{"formula": "Ti2In2N", "sg": "R-3m", "xc": "AM05", "density of states within about 0.2 eV of the Fermi level [states/eV per atom]": 0.567}
{"formula": "monoclinic RhCo5Nb6", "sg": "No. 12", "xc": "PBEsol", "volume [Å³ per atom]": 13.9}
{"formula": "monoclinic Hg2TeBr3", "sg": "No. 14", "case": "indium incorporated on the mercury sublattice (4-fold site), doped with 12.5% indium", "xc": "r2SCAN+D4", "calculated widest gap near the Fermi level [eV]": 1.365, "calculated gap between filled and empty levels [eV]": 0.000, "expt.": "undoped Hg2TeBr3 (P21/c): band gap 2.03 eV (optical absorption edge)"}
{"formula": "orthorhombic NiCo", "sg": "No. 62", "case": "(010) surface, 7.9-Å-thick slab", "xc": "r2SCAN", "mean distance to the nearest neighbour [Å]": 2.395, "distance between the film's outermost nuclei [Å]": 5.968, "shortest distance between two atoms [Å]": 2.379}
{"formula": "triclinic Sn3Pt4GeSe4", "sg": "No. 1", "xc": "HSE06", "mean distance from Ge to its 4 nearest neighbours [Å]": 2.524}
{"formula": "TlAcI", "case": "neutral antisite thallium on the iodine sublattice in a sheet, supercell size: 24 atoms", "xc": "HSE06", "height between the outermost atoms [Å]": 8.615, "mean outward shift of the defect site's first shell of neighbours [Å]": 0.086, "largest shift of a host atom [Å]": 0.160}
{"formula": "cubic RuMg2H6", "sg": "No. 225", "case": "(111) surface, 15.2-Å-thick slab", "xc": "vdW-DF-C09", "ionization potential [eV]": 5.34}
{"formula": "orthorhombic Al3Nb12Ti", "sg": "No. 47", "case": "neutral antisite aluminum on the niobium sublattice (site 4 of 5), supercell size: 32 atoms", "xc": "PBEsol", "density of states within about 0.4 eV of the Fermi level [states/eV per atom]": 1.019}
{"formula": "tetragonal ZnCrTi2", "sg": "No. 123", "case": "(110) surface, 4.3-Å-thick slab", "xc": "vdW-DF2", "calculated band gap [eV]": 0.00}
{"formula": "tetragonal CuBaSe2", "sg": "No. 129", "case": "(001) surface, 9.4-Å-thick slab", "xc": "r2SCAN", "work function [eV]": 4.87}
{"formula": "monoclinic VW2Se6", "sg": "No. 8", "xc": "vdW-DF2", "density of states within about 0.4 eV of the Fermi level [states/eV per atom]": 0.408}
{"formula": "monoclinic ordered In0.6Al0.4As", "sg": "No. 12", "case": "neutral vacancy on the indium sublattice (site 2 of 2), 30-site supercell, all Δμ = 0 relative to the elemental phases", "xc": "LDA", "remark": "doubtful: it includes the strain energy of another functional's geometry", "defect formation energy [eV]": 1.62}
{"formula": "cubic strontium nickelate (SrNiO3)", "sg": "No. 221", "case": "cobalt incorporated on the nickel sublattice, site fraction 1/8", "xc": "PBEsol", "remark": "doubtful", "density of states within about 0.4 eV of the Fermi level [states/eV per atom]": 1.033, "spin polarisation near the Fermi level [%]": -37.55, "net spin moment of the cell [μB]": 7.944, "largest spin moment on one atom [μB]": 1.836}
{"formula": "monoclinic Zr3Ca2O8", "sg": "No. 12", "xc": "SevenNet-l3i5 (machine-learned potential)", "volume [Å³ per atom]": 14.8}
{"formula": "orthorhombic Ga2AuMgBa", "sg": "No. 44", "case": "(100) surface, 6.7-Å-thick slab", "xc": "HSE06", "remark": "doubtful: it includes the strain energy of another functional's geometry", "surface energy [J/m²]": 0.81}
{"formula": "tetragonal Ni2Ru2Mo", "sg": "No. 107", "case": "lead incorporated on the molybdenum sublattice, site fraction 1/5", "xc": "r2SCAN+rVV10", "density of states within about 0.4 eV of the Fermi level [states/eV per atom]": 1.198}
{"formula": "orthorhombic Zn5Ir6Ge", "sg": "No. 65", "case": "(010) surface, 6.4-Å-thick slab", "xc": "r2SCAN", "work function [eV]": 4.97}
{"formula": "Ru4NiAl5", "sg": "P4/mmm", "xc": "MACE-MPA-0 (machine-learned potential)", "energy of formation [eV per atom]": -0.68}
{"formula": "rhombohedral NiPd2Co", "sg": "No. 160", "case": "(11-20) surface, 5.3-Å-thick slab", "xc": "PBEsol", "density of states within about 0.2 eV of the Fermi level [states/eV per atom]": 1.424, "spin polarisation near the Fermi level [%]": -75.98, "largest spin moment on one atom [μB]": 2.101}
{"formula": "triclinic MnLiNaI3Br", "sg": "No. 1", "xc": "r2SCAN", "bulk modulus [GPa]": 8}
{"formula": "MgZrF6", "sg": "Fm-3m", "case": "Ta substituting for Zr, 1 in 4", "xc": "sX-LDA", "calculated widest gap near the Fermi level [eV]": 6.597, "calculated gap between filled and empty levels [eV]": 1.920, "net spin moment of the cell [μB]": 1, "largest spin moment on one atom [μB]": 0.841}
{"formula": "tetragonal Sn2Rh", "sg": "No. 140", "xc": "HSE06", "density of states within about 0.4 eV of the Fermi level [states/eV per atom]": 0.299}
{"formula": "monoclinic AlBa2SiP", "sg": "No. 11", "case": "(010) surface, 17.3-Å-thick slab", "xc": "HSE06", "ionization potential [eV]": 3.15}
{"formula": "Au5Cu4Ga2", "sg": "C2/m", "xc": "HSE06", "remark": "doubtful: it includes the strain energy of another functional's geometry", "energy of formation [eV per atom]": -0.12}
{"formula": "monoclinic Sn3Pd2Ca3", "sg": "No. 12", "case": "(010) surface, 6.9-Å-thick slab", "xc": "PBEsol", "surface energy [J/m²]": 1.13}
{"formula": "tetragonal AlWTa2", "sg": "No. 123", "case": "neutral vacancy on the aluminum sublattice, 32-site supercell, all Δμ = 0 relative to the elemental phases", "xc": "HSE06", "remark": "doubtful: it includes the strain energy of another functional's geometry", "defect formation energy [eV]": 3.04}
{"formula": "TiNbAl6", "sg": "C2/m", "case": "(010) surface, 9.5 Å film", "xc": "r2SCAN", "density of states within about 0.2 eV of the Fermi level [states/eV per atom]": 0.542}
{"formula": "trigonal NiPdCo6", "sg": "No. 156", "case": "(11-20) surface, 5.0-Å-thick slab", "xc": "r2SCAN+rVV10", "net moment [μB per atom]": 1.58}
{"formula": "trigonal Cd2RuC6N6", "sg": "No. 162", "case": "arsenic incorporated on the nitrogen sublattice, doped with 16.7% arsenic", "xc": "AM05", "calculated widest gap near the Fermi level [eV]": 2.666, "calculated gap between filled and empty levels [eV]": 2.666}
{"formula": "tetragonal Co2CaN2", "sg": "No. 140", "xc": "PBEsol", "remark": "doubtful: the cell is unstable against strain in DFT", "elastic constant C11 [GPa]": 134.2, "elastic constant C12 [GPa]": 493.9, "elastic constant C13 [GPa]": 26.82, "elastic constant C33 [GPa]": 82.91, "elastic constant C44 [GPa]": -2.09}
{"formula": "Zr3Ir2RhGa3", "sg": "P-62m", "case": "(10-10) surface, 18.6 Å film", "xc": "rev-vdW-DF2", "remark": "doubtful", "density of states within about 0.2 eV of the Fermi level [states/eV per atom]": 0.589}
{"formula": "ScZrBi", "sg": "I4/mmm", "xc": "r2SCAN+SOC", "density of states within about 0.4 eV of the Fermi level [states/eV per atom]": 0.919}